Pd$_3$NiGe$_2$Si$_2$ (space group Pm), uniaxially strained by +0.75% along [100] / PBE / lattice constant a 5.639 Å / lattice constant b 3.498 Å / lattice constant c 6.164 Å / density 7.911 g/cm³ / mean distance to the nearest neighbour 2.429 Å / shortest distance from Ni to its first shell of neighbours 2.404 Å
Cd$_2$SSe (space group P-4m2) / TPSS / theoretical band gap 0.91 eV
TiReGe (space group P-62m), uniaxially strained by +1% along [11-20] / r2SCAN / volume 15.1 Å³ per atom
Ni$_4$CuIn$_5$ (space group P4/m) / r2SCAN / volume 15.4 Å³ per atom
InBN$_2$ (space group P-6m2) / r2SCAN+rVV10 / density 4.245 g/cm³ / mean distance to the nearest neighbour 1.865 Å / lattice constant a 3.229 Å / lattice constant c 6.654 Å / mean distance from the In site to its 3 nearest neighbours 1.865 Å
wurtzite GaN (space group P63mc), at 16 GPa / PBEsol (remark: without LO-TO splitting) / highest zone-center phonon frequency 745 cm⁻¹ [measured: GaN (P63mc) at ambient pressure: highest zone-centre phonon = 692 cm⁻¹ (300 K, inelastic x-ray scattering)]
TaWAl$_6$ (space group P4/mmm) / PBEsol / density of states within about 0.2 eV of the Fermi level 0.432 states/eV per atom
L12 Fe$_3$Ge / PBE / elastic Debye temperature 421.4 K
Si (silicon) (space group C2/m) / PBE / theoretical band gap 0.28 eV [measured: Si (adamantine, Fd-3m): band gap = 1.12 eV (300 K)]
WSiC$_2$ (space group P3m1) / PBEsol / volume 11.6 Å³ per atom
MoReTe$_4$ (space group P-6m2), P = 0.5 GPa / optB86b-vdW / density of states within about 0.2 eV of the Fermi level 0.601 states/eV per atom / spin polarisation near the Fermi level 21.01 % / largest spin moment on one atom 0.462 μB
Mn$_2$Fe$_3$Co$_3$ (space group Pmm2), +3.6% axial strain along [100] at fixed cross-section / PBEsol (remark: doubtful) / density of states within about 0.2 eV of the Fermi level 1.253 states/eV per atom / spin polarisation near the Fermi level 11.34 % / largest spin moment on one atom 1.957 μB / energy relative to the unstrained cell 16.16 meV/atom / uniaxial stress, positive in tension 13.72 GPa
AgCu$_3$O$_2$ (space group R-3m) / vdW-DF-cx / formation energy -0.35 eV per atom
TiSi$_5$C$_6$ (space group P3m1), uniaxially strained by -1% along [11-20] / PBEsol / volume 10.7 Å³ per atom
Y$_3$TiO$_6$ (space group P-62m), under biaxial strain of +1% in the (0001) plane / r2SCAN / net magnetic moment 0.08 μB per atom
Ca2PbSnO6 (space group I4/m), at 6 GPa / PET-OMAD-S (machine-learned potential) / volume 12.8 Å³ per atom